Simulation summary

When Cd5Hg3S7Te (space group Cm) is calculated with Stillinger-Weber (force field), the bulk modulus is 61 GPa.
When antifluorite K2O is calculated with HSE, the bulk modulus is 31 GPa.
When Ta2CrZn (space group P4/mmm, tetragonal) is calculated with r²SCAN, the bulk modulus is 198 GPa.
We ran r²SCAN on Ir4Zn3Si (space group I4/mmm, tetragonal) and found that its bulk modulus is 250 GPa.
When MnCo3Fe2Ni2 (space group P-4m2, tetragonal) is calculated with DFT-LDA (remark: not the ground state; doubtful), the bulk modulus is 239 GPa.
When TaNiSi2 (space group Cmcm, orthorhombic) is calculated with GGA-PBEsol (remark: doubtful: it relaxed to a cell whose proportions differ from the given one's by over 8%), the bulk modulus is 186 GPa.
We ran MACE-MPA-0 (machine-learned potential) on GaScAl2N4 (space group I-4m2) and found that its bulk modulus is 213 GPa.
When ScPtCuSn (space group F-43m, cubic) is calculated with r²SCAN, the bulk modulus is 138 GPa.
We ran GGA-PBEsol on Cd3Hg2S3Te2 (space group I-4m2, tetragonal) and found that its bulk modulus is 52 GPa.
We ran GGA-PBEsol on PdPt5B2 (space group Immm, orthorhombic) (on the lattice of PdNi5B2) and found that its bulk modulus is 839 GPa.
We ran GGA-PBEsol on Mg2Cd2ZnSe5 (space group Imm2) and found that its bulk modulus is 53 GPa.
When LuCuAl4Ge2 (space group R-3m, rhombohedral) is calculated with PET-OMat-S (machine-learned potential), the bulk modulus is 82 GPa.
We ran MACE-MPA-0 (machine-learned potential) on PbHOBr (space group P63mc, hexagonal) and found that its bulk modulus is 38 GPa.
When 3R-NbS2 (space group R3m, rhombohedral) is calculated with DFT-LDA, the bulk modulus is 59 GPa. As measured, NbS2 (R3m) has a bulk modulus of 57 GPa (3-layer polytype, powder X-ray diffraction in a diamond anvil cell to 14 GPa).
When Sn3O4 (space group Pbam, orthorhombic) is calculated with MACE-MPA-0 (machine-learned potential), the bulk modulus is 46 GPa.
We ran PET-OMat-S (machine-learned potential) on Na3TaSeTe3 (space group R3m, rhombohedral) and found that its bulk modulus is 16 GPa.
When RuPt3Ni4Ge4 (space group P3m1, trigonal) is calculated with PET-OMat-S (machine-learned potential) (remark: doubtful: it relaxed to a cell whose proportions differ from the given one's by over 8%), the bulk modulus is 132 GPa.
When Fe6AlGe (space group P4/mmm, tetragonal) is calculated with PET-OMat-S (machine-learned potential), the bulk modulus is 138 GPa.
When Hf6RhSn2 (space group P-62m) is calculated with SevenNet-0 (machine-learned potential), the bulk modulus is 108 GPa.
When TaW4Mo4 (space group I4/mmm, tetragonal) is calculated with r²SCAN, the bulk modulus is 287 GPa.
When BaMgAsH (space group P4/nmm) is calculated with HSE, the bulk modulus is 39 GPa.
When Rb3NbO4 (space group I-42m, tetragonal) is calculated with SevenNet-l3i5+D3(BJ) (machine-learned potential), the bulk modulus is 34 GPa.
We ran EAM (force field) on MoPtPdCu (space group F-43m, cubic) (remark: doubtful: the cell is unstable against strain in DFT) and found that its bulk modulus is 159 GPa.
When Mn2Pt5Co (space group P3m1, trigonal) is calculated with SevenNet-l3i5 (machine-learned potential), the bulk modulus is 113 GPa.
We ran PET-OMat-S (machine-learned potential) on α-MoB2 and found that its bulk modulus is 281 GPa. Experiment gives it a bulk modulus of 317 GPa (powder, synchrotron XRD in a diamond anvil cell to 32.1 GPa).
We ran PET-MAD-S 1.6 (machine-learned potential) on Cd5S2SeTe2 (space group I4mm, tetragonal) and found that its bulk modulus is 48 GPa.
When Li3AcBi2 (space group P-3m1) is calculated with GGA-PBEsol, the bulk modulus is 38 GPa.
When SrMgLa2O5 (space group Immm) is calculated with MACE-MPA-0 (machine-learned potential), the bulk modulus is 107 GPa.
When V3MoC4 (space group I4/mmm, tetragonal) is calculated with PET-MAD-S 1.6 (machine-learned potential), the bulk modulus is 246 GPa.
When Ba2CaSe3 (space group P-3m1, trigonal) is calculated with SevenNet-0+D3(BJ) (machine-learned potential), the bulk modulus is 42 GPa.
We ran PET-OMat-S (machine-learned potential) on Ti3Mo2C2N3 (space group R3m, rhombohedral) and found that its bulk modulus is 270 GPa.
We ran GGA-PBEsol on CrRu5Si4 (space group P4/mmm, tetragonal) (remark: not the ground state) and found that its bulk modulus is 243 GPa.